Computed values

Rh2Co (Cm, monoclinic)
functional: r2SCAN meta-GGA
cell volume per atom: 13.0 Å3/atom

paracostibite (CoSbS)
functional: r2SCAN meta-GGA
cell volume per atom: 16.8 Å3/atom
lab value: volume 16.90 Å³/atom (diffraction)